Computed values

crystal	space group	case	method	remark	result	expt.
rock-salt ClCs	-	-	WC	-	V/N 40.9 Å³/atom	volume 43.24 Å³/atom (diffraction)
NiAs-type PtSn	P63/mmc	+2% uniaxial strain along [11-20]	WC	doubtful: it includes the strain energy of another functional's geometry	E(ε) − E(0) 3.829 meV per atom	-
NbWSe4	C2/m	+1% biaxial strain in the (100) plane	DFT-r2SCAN	doubtful	density of electronic states g(E) within roughly 0.4 eV on either side of the Fermi level 0.427 states/eV per atom	-
FeSi-type OsSi	P213	+1% biaxial strain in the (111) plane	DFT-PBEsol	without LO-TO splitting	maximum zone-center phonon frequency (no LO-TO splitting) 480 cm-1	-
orthorhombic FeKO6Zr2	#38	-	DFT-r2SCAN	not the ground state; doubtful: it includes the strain energy of another functional's geometry	ΔHf -2.68 eV per atom	-
monoclinic Se8Ti5Tl	#12	under 2 GPa pressure	DFT-r2SCAN	-	density of electronic states g(E) within roughly 0.4 eV on either side of the Fermi level 0.657 states/eV per atom	-
4H-CSi	-	P63mc before relaxation	rev-vdW-DF2	-	ρ 3.187 g cm⁻³; average distance from each atom to its closest neighbor 1.891 Å; length of lattice vector a 3.089 Å; length of lattice vector c 10.12 Å; minimum Si–neighbor distance d_min 1.890 Å	density 3.19 g/cm³ (4-layer polytype, ceramic, sintered, mixed 4H/6H, powder with 0.22 wt% O), a = 3.08, c = 10.082 Å (4H, 298 K)
trigonal C2Hf2NNb	#156	-	revPBE	-	density of electronic states g(E) within roughly 0.2 eV on either side of the Fermi level 0.264 states/eV per atom	-
hexagonal SSeSnZn	#187	-	rev-vdW-DF2	-	mh* (harmonic average over directions) 1.047 m0	-
Zr2GeSiO8	P-4m2	-	DFT-PBE	-	theoretical minimum direct energy gap 4.723 eV	-
open-framework Si (Si24)	-	-	AM05	-	polycrystalline transverse sound velocity 4.709 km s⁻¹; Debye temperature from elastic wave velocities 557.6 K	Si (Fd-3m): transverse speed of sound 5420 m/s (average value); Si (diamond type, Fd-3m): Debye temperature 625 K
GeO2	C2221	+2% biaxial strain in the (001) plane, other dimensions held	DFT-PBE	-	electron effective mass 0.71 m0	-
cubic C3Hf4N	#221	-	DFT-PBEsol	-	ΔHf -1.28 eV per atom	-
trigonal Al2CNZr4	#162	-	DFT-PBEsol	-	ΔHf -0.99 eV per atom	-
Zn2Hg2SeTe3	Cm	-	DFT-PBE	-	avg. NN distance at the Zn site (4 neighbors) 2.677 Å	-
orthorhombic Si4Ta2TiZr	#25	-	DFT (LDA)	-	ρ 8.235 g cm⁻³; average distance from each atom to its closest neighbor 2.598 Å; length of lattice vector a 3.585 Å; unit cell dimension b 7.553 Å; length of lattice vector c 4.567 Å; avg. NN distance at the Ta site (6 neighbors) 2.680 Å	-